DFT results

ordered Sn0.3125Ge0.6875 [Pmm2, No. 25], Sb substitutional on Sn (Sb_Sn) (site 1 of 3), 1 out of 10 by r2SCAN+SOC → density of states within about 0.4 eV of the Fermi level 0.117 states/eV per atom
ordered Mg0.25Zn0.125Cd0.625O [Cm, No. 8] by AM05 (remark: doubtful: it includes the strain energy of another functional's geometry) → energy of mixing from MgZn3O4 and MgCd3O4 in the Cmc21 structure 5.333 meV/atom
MgGeN2 [P3m1, No. 156] by DFT-PBE → computed band gap 0.19 eV; vs experiment: MgGeN2 (Pna21): band gap 4.28 eV (film, optical transmittance)
ordered PbS0.5Se0.5 [R-3m, No. 166], (11-20) face, 8.5 Å thick film by DFT-PBE (remark: doubtful: it includes the strain energy of another functional's geometry) → surface energy 0.25 J/m2
La2Pd3IrGe4 [P4mm], Zn substituting for Ge (next to 2 Ir and 2 Pd), 25% Zn by SCAN → density of states within about 0.4 eV of the Fermi level 0.582 states/eV per atom
KAgSb2S4 [C2, No. 5] by DFT-PBEsol (remark: doubtful: the cell and its end members may not have kept one structure) → energy of mixing from KSbS2 and AgSbS2 in the C2/c structure 41.11 meV/atom
K2Sn2O3 [R-3m, No. 166] by DFT (LDA) → density 4.337 g/cm³, mean distance to the nearest neighbour 2.279 Å, lattice constant a 5.924 Å, lattice constant c 13.74 Å, mean distance from K to its 6 nearest neighbours 2.910 Å; vs experiment: density 3.98 g/cm³ (rhombohedral), a = 6.001, c = 14.327 Å (rhombohedral, X-ray diffraction)
1T-HfS2 [P-3m1, No. 164], neutral H at an interstitial site (H_i), S-rich limit, 27-atom supercell by PBE+rVV10L (remark: doubtful: it includes the strain energy of another functional's geometry) → formation energy 0.82 eV
Si2Se3S, sheet by DFT-PBEsol (remark: doubtful: it includes the strain energy of another functional's geometry) → formation energy -0.46 eV/atom
AgCd, film, in (11-20) orientation,, approximately 8 Å thick by DFT-PBEsol → work function 4.19 eV
PbSiGe2 [R3m, No. 160], Ga substitutional on Pb (Ga_Pb), doped with 14.3% gallium by DFT (LDA) → density of states within about 0.4 eV of the Fermi level 0.126 states/eV per atom
TlCuZrN2 [P-4m2, No. 115] by DFT-PBEsol → computed gap between filled and empty levels 0.000 eV
NbWS4 [P-6m2], Fe substituting for Nb, 1 in 4 by DFT-PBE (remark: doubtful: it includes the strain energy of another functional's geometry) → substitution energy 1.70 eV
MgZnF4 [Cmmm], under -2% of biaxial strain in the (001) plane ({001} on the underlying tetragonal axes) by DFT-PBE → lattice constant a 6.568 Å, lattice constant b 6.591 Å, lattice constant c 3.186 Å
In2GaAlO6 [R3], Zn substituting for Al, 1 in 4 by DFT-PBE → lattice constant a 5.300 Å, lattice constant c 14.02 Å, mean distance from the doped site to its 6 nearest neighbours 2.116 Å, change in volume per atom 1.401 %
hcp K [P63/mmc, No. 194] by PBE+D3(BJ) → density of states within about 0.2 eV of the Fermi level 0.737 states/eV per atom, mean Fermi velocity 7.957 10⁵ m/s
ordered Zr0.5Ti0.5SeTe, I substitutional on Se (I_Se) (next to 2 Ti and 1 Zr) in a sheet, doped with 25% iodine by DFT-PBE (remark: doubtful) → work function 4.65 eV
InGa5AsP2Sb3 [Cm] by WC → formation energy -0.19 eV/atom
beta-NiMn, (110) face, 8.1 Å thick film by WC → net magnetic moment 2.17 μB/atom
MgSn4GeO6 [Pmm2] by DFT-r2SCAN (remark: doubtful: it includes the strain energy of another functional's geometry) → energy of mixing from MgSn5O6 and MgGe5O6 in the Pmm2 structure 8.391 meV/atom
BaGa4Sn [P3m1, No. 156], (11-20) face, 7.1 Å thick film by DFT (LDA) (remark: doubtful) → work function 3.20 eV
L12 AuPd3 by DFT-PBEsol → volume 15.1 Å³/atom
FeAs2 [Pnnm, No. 58], (010) face, 15.0 Å thick film by WC (remark: doubtful: it includes the strain energy of another functional's geometry) → surface energy 1.57 J/m2
ZrTaC2 [P4/mmm], (110) surface, 4.6 Å film by DFT (LDA) (remark: doubtful: it includes the strain energy of another functional's geometry) → surface energy 2.07 J/m2
HfZrS3Se [P3m1], neutral S vacancy (site 2 of 3), 24-atom cell by DFT (LDA) (remark: doubtful: the moment doesn't fit the electron count, so bands are partly filled on this k-mesh) → net spin moment of the cell 0.746 μB, largest spin moment on one atom 0.092 μB
ordered Mg0.5Hg0.5Te [R3m, No. 160], (11-20) face, 9.2 Å thick film by DFT-PBEsol → surface energy 0.26 J/m2
KSnP [P63mc, No. 186], neutral vacancy on the Sn sublattice (V_Sn), cell size N_atoms = 24 by DFT-r2SCAN → mean outward shift of the defect site's first shell of neighbours -0.113 Å, largest shift of a host atom 0.152 Å
Ag3Cu3Sn2 [Pmm2, No. 25], Cd substitutional on Ag (Cd_Ag) (site 2 of 2), (100) biaxial strain ε∥ = -0.75% (ordered-cell indexing), 1 of 12 sublattice sites by PET-MAD-S 1.6 (machine-learned potential) → substitution energy 0.24 eV
β-GaSe [P63/mmc], sheet, 3 layers by PBE+D3 → computed band gap 1.29 eV; vs experiment: GaSe (P63/mmc): band gap 2.3 eV (film, 3 layers, 77 K, scanning tunnelling spectroscopy)
B3Sb2As [Imm2, No. 44], (100) face, 3.6 Å thick film by optB86b-vdW → computed smallest direct gap 1.286 eV
Fe6Co5Ni [Pmmm, No. 47], Cu substitutional on Fe (Cu_Fe) (next to 6 Co and 2 Ni), doped with 8.33% copper by DFT-PBEsol → lattice constant a 2.814 Å, lattice constant b 5.591 Å, lattice constant c 8.365 Å, mean distance from the doped site to its 8 nearest neighbours 2.458 Å, change in volume per atom -0.132 %
PtPdSe2S2 [P21/c, No. 14], (010) face, 5.6 Å thick film by DFT-PBE → ionization energy 5.12 eV